DFT-HSE06 predicts that TaIrZn (Imm2) has a lowest Γ-point phonon frequency excluding acoustic modes (imaginary reported as negative) of 100.3 cm^-1. DFT-HSE06 gives ordered Rb0.5Cs0.5AgTe (C2/m) a Γ-point frequency of the computational cell's topmost phonon branch of 138.0 cm^-1. SevenNet-l3i5 (machine-learned potential) gives B2NP (I-42d) (-1.2% biaxial strain in the (001) plane) a V/N of 8.4 Å^3/atom. mBEEF gives wurtzite ZnTe (P63mc) (+0.75% biaxial strain in the (10-10) plane) a calculated bandgap energy of 1.65 eV. Experimentally, ZnTe (P63mc) has a band gap of 2.3 eV (nanostructure, micro-photoluminescence of single nanowires at room temperature). DFT-r2SCAN predicts that Sc4BSe3 (Cmmm) has an enthalpy of formation of -1.58 eV/atom. DFT (LDA) gives TiAu2 (I4/mmm) (+1.2% biaxial strain in the (100) plane) a N(E) within ~0.2 eV of EF of 0.729 states/eV per atom, an average electron speed at the Fermi level of 1.933 10⁵ m/s, an electron spin polarization in an energy window around EF of 18.32 % and a highest spin moment of any atom of 0.258 Bohr magnetons. DFT-HSE06 gives AgLaCu (P4/nmm) (on the lattice of MgLaCu) a N(E) within ~0.2 eV of EF of 0.695 states/eV per atom. PET-MAD-S 1.6 (machine-learned potential) gives MgLi2TiSe4 (I-4) a V/N of 24.9 Å^3/atom. HISS predicts that NaTbO2 (I41/amd) (-1% biaxial strain in the (001) plane) has a net magnetic moment μ of 1.50 μ_B/atom. PBEsol+D3(BJ) predicts that CsSrCO3F (P-6m2) has a V/N of 16.8 Å^3/atom. DFT-r2SCAN gives VTiSi2C4 (P3m1) an enthalpy of formation of -0.19 eV/atom. DFT-PBEsol predicts that ZrCu5Ga (P4/mmm) has a calculated bandgap energy of 0.00 eV.